Computed values

Within DFT (r2SCAN), Cr3MnB4 (space group Pmm2) is found to have a V/N of 8 Å³ per atom.

orthorhombic Al$_4$Mn$_3$Pd (space group Pmmm) was studied in DFT (r2SCAN), where its V/N equals 14 Å³ per atom.

calcite-type InBO3 (space group R-3c) was studied in GW (G0W0 from r2SCAN), where its calculated E$_g$^dir equals 6.04 eV, its quasiparticle residue at the top of the valence band equals 0.79, its Z$_{CBM}$ equals 0.85, its calculated band gap with SOC equals 5.56 eV and its calculated smallest direct gap including spin–orbit coupling (SOC) equals 6.04 eV. In the lab, it shows a band gap of 5.4 eV (powder).

Within r2SCAN+U, triclinic CsF$_8$In$_2$Mo (space group P$\bar{1}$) is found to have a closest In–F contact distance of 1.98 Å, a closest Mo–F contact distance of 2.06 Å and a closest Cs–F contact distance of 3.13 Å.

Within DFT (r2SCAN), triclinic Nb$_3$O$_{24}$Sc$_{11}$ (space group P1) is found to have a slope of E$_g$ versus pressure of -2.0 meV/GPa, a calculated band gap volume deformation potential of 0.36 eV, a calculated dE_g^dir/d ln V of 0.45 eV and a bulk modulus (K) of 182 GPa.

monoclinic Rh$_2$SnY$_2$ (space group C2/c) was studied in DFT (r2SCAN), where its absorption cross section per unit volume of a small sphere in water from 400 to 700 nm equals 16 μm²/μm³ and its absorption cross section per unit volume of a small sphere in water from 700 to 1350 nm equals 5.7 μm²/μm³.

wurtzite mercury(II) sulfide was studied in r2SCAN+rVV10, where its 11 component of the elastic stiffness tensor in Voigt notation equals 80.1 GPa, its 12 component of the elastic stiffness tensor in Voigt notation equals 55.5 GPa, its 13 component of the elastic stiffness tensor in Voigt notation equals 47.7 GPa, its 33 component of the elastic stiffness tensor in Voigt notation equals 91.5 GPa and its 44 component of the elastic stiffness tensor in Voigt notation equals 11.1 GPa.

orthorhombic Ir$_3$TiZr$_2$ (space group Imma) was studied in DFT (r2SCAN), where its E$_f$ equals -0.9 eV atom⁻¹.

Within r2SCAN+rVV10, monoclinic Au$_2$Br$_6$Ge (space group C2/c) is found to have a ⟨q$_{Bader}$⟩(Au) of 0.21 e, a ⟨q$_{Bader}$⟩(Ge) of 1.53 e and a ⟨q$_{Bader}$⟩(Br) of -0.33 e.

Cs2LiCrI6 (space group P-3m1) was studied in r2SCAN+U+rVV10 shifted to the HSE06 gap, where its calculated excess of the optical onset over the energy gap equals 0.32 eV, its photon energy hν at the 10 per micron onset of direct absorption equals 2.41 eV, its direct-transition absorption coefficient α(589 nm) equals 0.034 per μm and its ideal PCE at 0.5 μm absorber thickness (direct transitions only) equals 14.9 %.

Within DFT (r2SCAN), monoclinic Au$_3$CuPt (space group C2/c) is found to have a mean Bader basin volume V$_{Bader}$ of Pt of 17.2 Å³, a mean Bader basin volume V$_{Bader}$ of Cu of 11.2 Å³ and a mean Bader basin volume V$_{Bader}$ of Au of 17.2 Å³.

Within DFT (r2SCAN), orthorhombic AcCe$_2$Pt$_4$ (space group Immm) is found to have a N_5d(E$_F$) of Ce in states/(eV·Ce atom) of 0.62, a N_4f(E$_F$) of Ce in states/(eV·Ce atom) of 2.76, a N_6d(E$_F$) of Ac in states/(eV·Ac atom) of 0.79, a N_5f(E$_F$) of Ac in states/(eV·Ac atom) of 0.10 and a N_5d(E$_F$) of Pt in states/(eV·Pt atom) of 0.20.

Within DFT (r2SCAN), rhombohedral calcium nitride chloride (space group R$\bar{3}$m) is found to have a 2p-projected electron count per N site in the occupied bands of 4.9, an occupied N 2p band center relative to the valence band maximum of -0.40 eV, a 3p-projected electron count per Cl site in the occupied bands of 5.8 and an occupied Cl 3p band center relative to the valence band maximum of -4.71 eV.

Within DFT (r2SCAN), orthorhombic CuInY (space group Pmma) is found to have a bare conduction-electron plasma energy E$_p$ of 3.47 eV, a smallest principal Drude plasma energy ħω_p of 2.05 eV, a lowest bulk plasmon energy of 12.87 eV, a plasmonic figure of merit −ε′/ε″ at 633 nm of 0.18, a solar-weighted absorptance of an optically thick sample of 41 % and a luminous transmittance of a 10 nm thick film of 27 %.

Sr2Ca3Sb4 (space group P21/c) was studied in r2SCAN+rVV10, where its bulk modulus equals 40 GPa.

Within DFT (r2SCAN), cubic Mn$_3$Rh$_4$Zr (space group Im$\bar{3}$m) is found to have a magnetization of 1.34 T and a DOS spin polarization at E$_F$ of 52 %.